First-principles data

compound	symmetry	case	theory	result	expt.
monoclinic ZnHg2Te3	C2	-	GLLB-SC	mean electron effective mass 0.25 m_e	-
Pb2ZrTiO6	I4mm	+1% biaxial strain in the (001) plane	PBEsol	volume 13 Å³/atom	-
tetragonal LiKH2Se2	P-4m2	-	PBEsol	mean electron effective mass 0.37 m_e	-
wurtzite AlN	P63mc	-	PBEsol	volume 10 Å³/atom	volume = 10.43 Å³/atom (diffraction)
hexagonal gallium mononitride	-	P = 4 GPa	PBEsol	change in volume -2.004 %	-
rock-salt burnt lime	Fm-3m	+2% (001) biaxial strain	WC	energy relative to the unstrained cell 8.452 meV/atom; mean in-plane stress, positive in tension 4.804 GPa	-
monoclinic NbHf5N6	C2/m	-	r2SCAN	formation energy -1.9 eV/atom	-
cubic Pd2MnSb	Pm-3m	-	PBE	energy relative to the Fm-3m order 50.71 meV/atom; Poisson's ratio (Hill average) 0.407	-